monoclinic TaOI2Br (#12)
functional: r2SCAN+rVV10
shear elastic modulus: 17 GPa
Young's modulus of elasticity: 42 GPa

orthorhombic NaPdZn (#74)
functional: r2SCAN
magnetic moment per atom: 0.0 μB per atom

MnAl3Ge (Pmm2)
functional: r2SCAN
maximum atomic magnetic moment μ_max: 3.20 μB
μ_0M_s: 0.00 T
absolute spin polarisation at the Fermi level: 12 %
ferromagnetic stabilization energy relative to the lowest competing magnetic order: -10 meV per magnetic atom

hexagonal Ti2TaS5 (#194)
functional: r2SCAN+rVV10
calculated VBM–CBM gap: 0.0 eV

AlAsO4 (P3121)
functional: r2SCAN
average volume per atom: 14 Å3/atom
lab value: volume 13.66 Å³/atom (diffraction)

monoclinic Ni3Pa2O8 (#12)
functional: r2SCAN+U
maximum atomic magnetic moment μ_max: 1.70 μB
μ_0M_s: 0.00 T
ferromagnetic stabilization energy relative to the lowest competing magnetic order: -2 meV per magnetic atom

cubic BeO (#205)
functional: DD-r2SCANH
DD-r2SCANH minimum direct gap minus fundamental gap: 0.00 eV

rhombohedral ordered Ta0.6Nb0.4Ir3 (#166)
functional: the RPA on the volume (on r2SCAN's orbitals)
RPA equilibrium volume: 14.80 Å3/atom